First-principles data

Compound & Symmetry & System & observed & Functional & Result \\
\hline
SbIF8 & P-1 & - & - & r²SCAN+rVV10 & magnetization M 0.00 μB per atom \\
Sn3Mg3Lu2 & P4/mmm & - & - & r2SCAN & density 6.27 g/cc; cohesive energy 3.28 eV/atom; DOS at EF 0.43 per eV per atom \\
FeOBr & Pmmn & - & - & r²SCAN+U+rVV10 & calculated smallest valence-to-conduction band separation at the same k-point 1.65 eV \\
KW2O6 & P4/mmm & - & - & PBEsol & density 7.28 g/cc; DOS at EF 0.15 per eV per atom \\
Pd3Mn3P2 & P-62m & - & - & r2SCAN & average volume per atom 14.8 Å^3/atom \\
RbGeBr3 & R3m & - & RbGeBr3 (Pna21): volume = 34.80 Å³/atom (diffraction) & r²SCAN+rVV10 & average volume per atom 33.7 Å^3/atom \\
SnNi2Sc & P63/mmc & - & - & r2SCAN & enthalpy of formation -0.52 eV/atom \\
BaCrO4 & P21/m & no spin & BaCrO4 (Pnma): density = 4490 kg/m³ (293 K) & PBE & density 4.36 g/cc; cohesive energy 5.50 eV/atom \\